First-principles data

Q: What does DFT (LDA) give for GaP (ε_biax = +2% in the (110) plane) (remark: without LO-TO splitting)?
A: The ω_max(Γ) is 360 cm⁻¹.
When unstrained GaP (F-43m) is measured, the highest zone-centre phonon is 366 cm⁻¹ (300 K, infrared reflectivity).

Q: What does DFT-PBE give for HfNiGe2Si2 (F222) (at 3 GPa)?
A: The D(E) averaged from about 0.2 eV below to about 0.2 eV above EF is 0.558 states/eV per atom.

Q: What does MACE-MPA-0 (machine-learned potential) give for Ti₃TlC (Pm-3m)?
A: The V/N is 15.2 A^3/atom.

Q: What does DFT-PBEsol give for ordered PbTe₀.₅S₀.₅ (Fmmm)?
A: The V/N is 27.6 A^3/atom.

Q: What does HSE06@PBE give for ordered ZrGe₀.₅Si₀.₅O₄ (R3m)?
A: The theoretical band-gap energy is 6.25 eV.

Task: estimate the PET-MAD-S 1.6 (machine-learned potential) result for SnSi₃CGe₃ (Cm).
Answer: V/N 19.5 A^3/atom

Q: What does SCAN give for SrPdZnGe2 (I-4m2) (+3% uniaxial strain along [100])?
A: The D(E) averaged from about 0.2 eV below to about 0.2 eV above EF is 0.333 states/eV per atom.

Task: estimate the mBJ result for CdIn₂Se₄ (P-42m) (ε_biax = +0.5% in the (001) plane).
Answer: effective mass of electrons 0.21 m_0
As measured, unstrained CdIn2Se4 (α, P-42m) has an electron mass of 0.15 m_e (300 K, thermoelectric power).

Q: What does DFT-PBE give for GeTe (Pnma)?
A: The unit-cell edge length a is 12.13 Å, the length of lattice vector b is 4.239 Å, the unit-cell parameter c is 4.311 Å, the theoretical density is 6.000 g/cm^3 and the average nearest-neighbor distance is 2.889 Å.
When GeTe (rhombohedral, R3m) is measured, the density is 6.19 g/cm³.

Q: What does DFT (LDA) give for CaMg₂Bi₂ (P-3m1) (+1.5% [0001] uniaxial strain)?
A: The V/N is 28.7 A^3/atom.
As measured, unstrained CaMg2Bi2 (P-3m1) has a volume of 29.57 Å³/atom (173 K, diffraction).

Task: estimate the MACE-MPA-0 (machine-learned potential) result for In₅AlPSb₅ (Cm) (uniaxial ε_[100] = +2%, ε⊥ = 0).
Answer: ΔE vs. the undeformed cell 2.533 meV/atom and uniaxial normal stress (compression negative) 1.213 GPa

Task: estimate the DFT-PBE result for SbSi₂TaO₈ (I-4m2).
Answer: theoretical Eg (direct) 1.043 eV